DFT results

crystal  symmetry  theory  ΔHf [eV atom⁻¹]  observed
potassium metatantalate  Pm-3m  r2SCANh  -2.93  formation enthalpy = -1408 kJ/mol (perovskite, powder, calorimetry)
barium scandium titanium oxide Ba4Sc2Ti2O11  P4/mmm  DFT (r2SCAN)  -3.39  -
Ba2O(O2)  C2/m  r2SCAN+rVV10  -2.42  -
zirconium monogermanide  Cmcm  DFT (r2SCAN)  -0.87  -
Cu3As  P63/mmc  DFT (PBEsol)  0.03  Cu3As (phase not stated): formation enthalpy = -2.8 kcal/mol, or -0.0304 eV/atom (298 K)
intermetallic Cu3Ga  Pmmn  DFT (r2SCAN)  -0.10  -
Cu3Au-type LiAu3  -  DFT (r2SCAN)  -0.37  -
CuHgTeBr  Pmma  HSE06+D3  -0.29  -
intermetallic W2NiPt3  Pmmm  DFT (r2SCAN)  -0.27  -
Ga3BAs4  I-42m  DFT (r2SCAN)  -0.29  -
Si39C41  I-4m2  DFT (r2SCAN)  -0.25  -
LuTaOs2  Fm-3m  r2SCAN+rVV10  -0.43  -
CoP  Pnma  DFT (r2SCAN)  -0.51  formation enthalpy = -125.5 kJ/mol (MnP type, from red phosphorus)
lithium magnesium vanadium oxide LiMg6V6O13  R-3  DFT (r2SCAN)  -2.62  -
LaNi2As2  P4/nmm  DFT (r2SCAN)  -0.93  -
ordered Hg0.5Zn0.5Br2  I-4  r2SCAN+rVV10  -0.75  -